TPSS predicts that SnPb₂S₃(010) (P2₁/m, no. 11) (thickness t = 8.4 Å) has a valence band maximum below the vacuum level of 4.6 eV.

DFT (PBEsol) predicts that molybdenum mononitride(112̄0) (P6₃/mmc, no. 194) (thickness t = 4.2 Å) has a surface energy γ of 2.7 J/m^2.

BLYP predicts that substitutional In on the Mg site in antifluorite dimagnesium plumbide (1 of 16 replaced) (remark: doubtful: it includes the strain energy of another functional's geometry) has an energy of substitution of 0.7 eV.

MACE-MPA-0+D3(BJ) (machine-learned potential) gives substitutional S on the I site (site 1 of 2) in 4H-cadmium diiodide (1 of 16 replaced) an energy of substitution of 1.3 eV.

In the lab, HfO2 (P21/c) shows a smallest direct gap of 5.61 eV (monoclinic, powder, 300 K, diffuse reflectance). DFT (PBE) predicts that monoclinic HfO2 (P21/c) has a calculated minimum direct energy gap of 4.153 eV.

vdW-DF gives Cu₂MoTi(100) (Pmn2₁, no. 31) (thickness t = 8.8 Å) a WF of 4.2 eV.

DFT-LDA predicts that SnZn₂Cd₂GeO₈ (Pmm2, no. 25) has an E_f of -1.7 eV atom⁻¹.

PBEsol+D3(BJ) predicts that MgCdZn8Se10 (Pm) (remark: doubtful: it includes the strain energy of another functional's geometry) has an excess enthalpy over a mechanical mixture of Cm CdZn₄Se₅ and Cm MgZn₄Se₅ of 0.298 meV atom⁻¹.

DFT (PBEsol) gives ThBaTe₄ (C2/m, no. 12) a min. optical phonon freq. at Γ (imag. as negative) of 50.24 cm-1.

GFN1-xTB (tight binding) predicts that SiGe7 (R3m) (under +1.6% of biaxial strain in the (111) plane) has a calculated width of the largest electronic gap close to E_F of 0.212 eV and a calculated energy of the lowest unoccupied state relative to the highest occupied state of 0.212 eV.

r2SCAN meta-GGA predicts that the neutral He interstitial in Rh₃Si₂ (P3̄m1, no. 164) (30-atom supercell at -1% equibiaxial strain parallel to (0001), Si-rich growth conditions) (remark: doubtful: it includes the strain energy of another functional's geometry) has a defect formation energy of 2.1 eV.

LDA+SOC predicts that a freestanding sheet of Pt₃S₃Te₂Se (remark: doubtful) has a valence band maximum below the vacuum level of 5.1 eV.

PBE+D3(BJ) gives a freestanding sheet of SnTiS₂Se₂ (P2/m, no. 10) (thickness of 2 layers) a density of electronic states g(E) within roughly 0.2 eV on either side of the Fermi level of 0.188 states/eV per atom.

DFT (PBEsol) gives Na2CuF4 (P21/c) an E_f of -2.2 eV atom⁻¹.

DFT (PBE) gives a (112̄0) slab of calcium disilicide (thickness ~10 Å, Sr replacing the outermost Ca atoms) a density of electronic states g(E) within roughly 0.2 eV on either side of the Fermi level of 0.240 states/eV per atom.

HSE06@PBE predicts that the (001) surface of GeSiO4 (P21) (7.0 Å film) has an electron affinity of 4.6 eV.